DFT results

When AuCuPdSn (space group Ama2) is calculated with PET-OMAD-S (machine-learned potential), the volume is 16.0 Å³/atom.
When SnHgCu<sub>2</sub>Se<sub>4</sub> (space group Amm2) is calculated with PBEsol, the volume is 24.4 Å³/atom. In the lab, SnHgCu2Se4 (I-42m) shows a volume of 24.25 Å³/atom (diffraction).
We ran PBEsol on Mo<sub>3</sub>Cr<sub>3</sub>Si<sub>2</sub> (space group R-3) (at a pressure of 2.5 GPa) and found that its volume is 12.7 Å³/atom.
We ran HSE06 on Be2Si2SbAs3 (space group C2) and found that its volume is 20.1 Å³/atom.
We ran r2SCAN+D3(BJ) on CFN (space group Pmmn) and found that its volume is 17.0 Å³/atom.
We ran PBEsol on Na2InAlSe4 (space group I-4) and found that its volume is 27.8 Å³/atom.
We ran r2SCAN on Rb2TaBr6 (space group Fm-3m) and found that its volume is 33.2 Å³/atom.
When Cr<sub>4</sub>V<sub>5</sub> (space group I4/mmm) is calculated with r2SCAN, the volume is 12.3 Å³/atom.